Calculated properties

cubic KMnCrF6 [F-43m] by DFT-PBE → calculated density 3.25 g/cc, E_coh per atom 4.39 eV per atom [expt.: KMnCrF6 (tetragonal): density = 3.377 g/cm³ (X-ray density)]
trigonal Fe3ICl5 [P31m] by r2SCAN+rVV10 → maximum magnetic moment on an individual atom 3.50 μB, μ_0M 0.00 T, E(lowest non-FM order) − E(FM) -10 meV per magnetic atom
tetragonal CsNaIn2Te4 [P4/nbm] by r2SCAN+rVV10 → calculated density 5.29 g/cc, energy above the convex hull of competing phases 30 meV per atom, E_coh per atom 2.95 eV per atom
SrMnSbAs [Imm2] by DFT-r2SCAN → formation enthalpy -0.88 eV per atom
hexagonal LaAuSn [P-6m2] by DFT-r2SCAN → calculated density 9.40 g/cc, energy above the convex hull of competing phases 50 meV per atom, E_coh per atom 4.44 eV per atom, electronic density of states at the Fermi level N(E_F) 0.74 per eV per atom
hexagonal PdTl [P6_3/mmc] by DFT-r2SCAN → total magnetic moment per atom 0.00 Bohr magnetons per atom
hexagonal NpVB4 [P6/mmm] by DFT-r2SCAN → calculated density 9.67 g/cc, energy above the convex hull of competing phases -12 meV per atom, E_coh per atom 6.34 eV per atom, electronic density of states at the Fermi level N(E_F) 0.57 per eV per atom
hexagonal CsMoCl3 [P-6m2] by r2SCAN+rVV10 → volume per atom 26.4 A^3/atom
tetragonal CuBeS2 [P-4m2] by r2SCAN+rVV10 → calculated density 3.63 g/cc, energy above the convex hull of competing phases 24 meV per atom, E_coh per atom 4.28 eV per atom, electronic density of states at the Fermi level N(E_F) 0.38 per eV per atom
tetragonal BaAlGe [I4_1md] by DFT-r2SCAN → formation enthalpy -0.48 eV per atom
tetragonal CuAuBr4 [P4_2/m] by r2SCAN+rVV10 → total magnetic moment per atom 0.00 Bohr magnetons per atom
orthorhombic Ta4PbAs3 [Pmm2] by DFT-r2SCAN → formation enthalpy -0.23 eV per atom
cubic RuBeP [F-43m] by DFT-r2SCAN → total magnetic moment per atom 0.00 Bohr magnetons per atom
tetragonal LiZrNi2H6 [P4/mmm] by DFT-PBEsol → formation enthalpy -0.41 eV per atom
monoclinic LiCoSbO4 [C2/m] by DFT-r2SCAN → maximum magnetic moment on an individual atom 2.47 μB, μ_0M 0.00 T, E(lowest non-FM order) − E(FM) -6 meV per magnetic atom
Li5Cu3S4 [P3m1] by r2SCANh → calculated energy gap 2.42 eV
hexagonal CeAl3C3 [P6_3/mmc] by DFT-r2SCAN → total magnetic moment per atom 0.10 Bohr magnetons per atom
tetragonal Sr2MnMoO6 [I4/m] by DFT-r2SCAN → volume per atom 12.7 A^3/atom [expt.: Sr2MnMoO6 (P21/c): volume = 12.81 Å³/atom (diffraction)]
sodalite-type Sr4Al6O12S by DFT-r2SCAN → calculated density 3.07 g/cc, energy above the convex hull of competing phases 9 meV per atom, E_coh per atom 6.10 eV per atom
cubic CsHgCl3 [Pm-3m], start: HSE06 by G0W0 from HSE06 → lowest direct HSE06+G0W0 bandgap 3.01 eV, minimum direct gap minus fundamental gap (G0W0 on HSE06) 1.61 eV
monoclinic Ca3Fe9O16 [Cm] by r2SCAN+U (remark: the magnetic order is undecided) → total magnetic moment per atom 0.57 Bohr magnetons per atom
S2Br2 [Aea2] by r2SCAN+rVV10 → calculated density 3.08 g/cc, energy above the convex hull of competing phases 19 meV per atom, E_coh per atom 2.31 eV per atom
tetragonal CsBaPaO4 [I4mm] by DFT-PBEsol → formation enthalpy -3.01 eV per atom
Na2BaS2 [P-3m1] by DFT-r2SCAN → calculated density 3.04 g/cc, energy above the convex hull of competing phases 5 meV per atom, E_coh per atom 3.75 eV per atom